First-principles data

compound  symmetry  system  functional  remark  result  experiment
Rh2NiSn  Fm-3m  -  r²SCAN  -  V/N 14.5 Å³/atom  volume 14.44 Å³/atom (diffraction)
Heusler Pd2MnAl  -  -  r²SCAN  the magnetic order is undecided  magnetic moment 1.09 μB per atom  -
BaCoO2  I-42d  -  r²SCAN  -  ρ_calc 6.20 g/cm³; formation energy with respect to competing phases 92 meV per atom; energy of cohesion 5.04 eV per atom  -
BaCaAlF7  P-42_1m  -  r²SCAN  -  ρ_calc 3.75 g/cm³; formation energy with respect to competing phases 127 meV per atom; energy of cohesion 5.39 eV per atom  -
SrCa(OH)4  I41/a  -  r²SCAN  -  ΔHf -1.88 eV per atom  -
Sr3MoON3F  R3m  -  r²SCAN  -  V/N 16.1 Å³/atom  -
cubic perovskite SrCrO3  Pm-3m  -  r²SCAN  -  maximum local moment m_max 1.59 μB; saturation magnetization 0.00 T; spin polarization ratio at the Fermi energy (absolute value) 0.0 %; ferromagnetic stabilization energy relative to the lowest competing magnetic order -79 meV per magnetic atom  SrCrO3 (tetragonal perovskite, P4/mmm): ordered moment 0.8 μB (for Cr, minority tetragonal phase)
MnMo2Cl6  P4_2/mmc  -  r2SCAN+U  -  ΔHf -1.06 eV per atom  -
Mn5Ir2PtTe2  P4/nmm  substrate: Fe(001)  GGA-PBE  -  strain ε at the optimal simple lattice match with Fe(001) 2.3 %; lattice mismatch strain on Fe(001) (best symmetry-preserving match) 2.3 %; ε_misfit for the best simple lattice match to Fe(001) without symmetry breaking 2.3 %; minimal coincident interface area (MCIA) with Fe(001) at 2% tolerance 136 Å²  -
YFe2B2  I4/mmm  -  r²SCAN  the magnetic order is undecided  maximum local moment m_max 1.71 μB; saturation magnetization 0.58 T; spin polarization ratio at the Fermi energy (absolute value) 5 %; ferromagnetic stabilization energy relative to the lowest competing magnetic order 0.0 meV per magnetic atom  -
SrZn(CO3)2  I-42d  -  r²SCAN  -  ρ_calc 3.35 g/cm³; formation energy with respect to competing phases 119 meV per atom; energy of cohesion 5.45 eV per atom  -
HfRh  Pm-3m  -  GGA-PBEsol  -  magnetic moment 0.00 μB per atom  -